Simulation summary

tetragonal LaTe in I4/mmm, no. 139 by r²SCAN+D3(BJ)-ATM → mean atomic volume 33.8 Å³ per atom; vs expt.: LaTe (Fm-3m): volume 33.32 Å³/atom (diffraction)
monoclinic N$_3$NbTaZr in Cm, no. 8 by MACE-MPA-0 (machine-learned potential) → Voigt–Reuss–Hill shear modulus 158.2 GPa, Hill-averaged Young's modulus 405.6 GPa, max. Γ phonon freq. (computed cell) 627.6 1/cm, polycrystalline Poisson's ratio ν (Hill average) 0.282, v$_L$ (polycrystal) 7.209 km s⁻¹, shear sound speed (polycrystalline) 3.972 km s⁻¹
rutile CrO2 in P42/mnm, (100) surface, 8.8 Å film by LDA → workfunction 6.25 eV
HfZrO4 in P-4m2, neutral Hf vacancy, 24-atom cell by PW91 → total magnetization of the cell 4 Bohr magnetons, max. atomic spin moment m$_s$ 0.725 Bohr magnetons
monoclinic MoReS$_4$ in C2/m, no. 12 by PBE+D3(BJ) → lattice parameter a 24.69 Å, b 3.113 Å, unit-cell parameter c 5.448 Å, theoretical density 6.669 g/cm^3, mean nearest-neighbour distance 2.386 Å, conventional unit cell angle β 102.6 °
CdI2-type Br$_2$Mg in P$\bar{3}$m1, no. 164, two-dimensional structure, N = 4 layers by PBE+D3(BJ) → CBM depth below vacuum 2.72 eV
Zn2Al5 in C2/m, neutral Zn interstitial, 35-atom cell, Zn-rich by GGA-PBE (remark: doubtful) → E$_f$ 1.52 eV
monoclinic As$_3$Au$_4$Pb$_2$Sb in Cm, no. 8 by GGA-PBE → density of states N(E) averaged over approximately E$_F$ ± 0.4 eV 0.415 states/eV per atom
monoclinic Mn$_5$O$_8$ in C2/m, no. 12, neutral point defect H$_{\mathrm{i}}$, supercell of 26 atoms, under manganese-rich conditions by r²SCAN (remark: doubtful: it includes the strain energy of another functional's geometry) → E$_f$ -0.26 eV
monoclinic O$_2$Zr in P2$_1$/c, no. 14, (010) face, film thickness 5.2 Å by GGA-PBE (remark: doubtful: it includes the strain energy of another functional's geometry) → surface energy 2.24 J/m^2; vs expt.: O2Zr (monoclinic, P21/c): mean surface energy 1.9 J/m² (surface enthalpy, derived from calorimetric data)
marcasite FeTe2 in Pnnm, (010) surface, 6.2 Å film by GGA-PBE (remark: doubtful) → calculated energy gap 0.00 eV; vs expt.: bulk FeTe2 (Pnnm): band gap 0.35 eV (electrical transport)
orthorhombic N$_2$TaW in Pmm2, no. 25, neutral point defect H$_{\mathrm{i}}$, 24-atom simulation cell, with respect to the elemental phases by GGA-PBE → E$_f$ 1.52 eV